DFT results

When CoFeAs (F-43m) is calculated with r2SCAN (remark: doubtful), the volume is 13.5 Å³ per atom.
We ran LDA on ε-FeSi (P213) and found that its volume is 10.5 Å³ per atom.
We ran SevenNet-0 (machine-learned potential) on La4NiPdN4 (Cmmm, #65) and found that its volume is 17.8 Å³ per atom.
When AuInF5 (P4/n, #85) is calculated with HSE06+D3(BJ), the volume is 15.9 Å³ per atom.
When Pb2Zn2SSe3 (R3m, #160) is calculated with r2SCAN, the volume is 28.5 Å³ per atom.
When MnPt4Zn (P4/mmm) is calculated with PET-OMat-S (machine-learned potential) (remark: not the ground state), the volume is 15.0 Å³ per atom.
When CoPt2Ni5 (I4/mmm, #139) is calculated with r2SCAN, the volume is 11.9 Å³ per atom.
We ran PBEsol on BiPTe2S4 (P1, #1) (at 8 gigapascals) and found that its volume is 20.7 Å³ per atom.
We ran r2SCAN on MnBiAsO5 (P-1) and found that its volume is 13.9 Å³ per atom.
We ran r2SCAN on Ba8Cd3Cu3Zn2 (P1, #1) and found that its volume is 36.3 Å³ per atom.
We ran CHGNet 0.3.0 (machine-learned potential) on La2NiHfO6 (R-3, #148) (remark: not the ground state) and found that its volume is 13.2 Å³ per atom.
When CdHg4Se5 (I-4, #82) is calculated with Stillinger-Weber (force field), the volume is 28.1 Å³ per atom.
When Sc4N (Cmce, #64) is calculated with TM, the volume is 19.5 Å³ per atom.
When Sc2PtCoGa4 (Amm2, #38) is calculated with MACE-MPA-0 (machine-learned potential), the volume is 16.3 Å³ per atom.
When copper germanium selenide (Fdd2, #43) (at 6 gigapascals) is calculated with PBEsol, the volume is 19.8 Å³ per atom. In the lab, Cu2GeSe3 (Cc) at ambient pressure shows a volume of 21.48 Å³/atom (293 K, diffraction).
When TiBi (Pm-3m, #221) is calculated with SCAN, the volume is 21.1 Å³ per atom.
When MgCdHg2Se4 (P3m1) (-3% biaxial strain in the (0001) plane) is calculated with PET-OMAD-S (machine-learned potential), the volume is 27.1 Å³ per atom.
When Au2TeS (Cmc2_1, #36) is calculated with MACE-MPA-0 (machine-learned potential), the volume is 26.3 Å³ per atom.
We ran MACE-MPA-0 (machine-learned potential) on La6As3PSe2 (C2/m) and found that its volume is 28.9 Å³ per atom.
We ran HSE06 on HfFe4Zr (F-43m) and found that its volume is 15.5 Å³ per atom.
We ran SevenNet-l3i5 (machine-learned potential) on URu2Si2 (I4/mmm, #139) (remark: not the ground state) and found that its volume is 16.3 Å³ per atom. In the lab, it shows a volume of 16.40 Å³/atom (diffraction).
When AgInSn (P4mm) (at 4 GPa) is calculated with MACE-MPA-0 (machine-learned potential), the volume is 22.4 Å³ per atom.
When NbWCo4 (F-43m, #216) is calculated with MACE-MPA-0 (machine-learned potential), the volume is 12.4 Å³ per atom.
We ran PET-MAD-S 1.6 (machine-learned potential) on mercury telluride (P6_3/mmc, #194) (at 4 gigapascals) and found that its volume is 31.8 Å³ per atom. In experiments on HgTe (F-43m) at ambient pressure, the volume is 34.01 Å³/atom (diffraction).
We ran PET-OMAD-S (machine-learned potential) on Ge2Sn4Se5Te (P3m1, #156) and found that its volume is 25.5 Å³ per atom.
We ran PBEsol on hexagonal LiO (P63/mmc) and found that its volume is 8.0 Å³ per atom. Measurements on LiO (P63/mmc) find a volume of 8.47 Å³/atom (diffraction).
We ran r2SCAN on YRuH6 (C2/m, #12) and found that its volume is 8.0 Å³ per atom.
We ran PBEsol on stannite Cu2HgSnS4 (at 4 gigapascals) and found that its volume is 19.9 Å³ per atom.
When Fe3Cu (P6_3/mmc, #194) is calculated with PET-OMat-S (machine-learned potential), the volume is 10.4 Å³ per atom.
We ran PBEsol on MgAgZn2Se4 (Ama2, #40) and found that its volume is 24.0 Å³ per atom.
We ran r2SCAN on BaAg2GeS3Se (P2_1, #4) (-3% (100) biaxial strain) and found that its volume is 24.3 Å³ per atom.
When Au3VSSe3 (R3m, #160) is calculated with optB88-vdW, the volume is 26.7 Å³ per atom.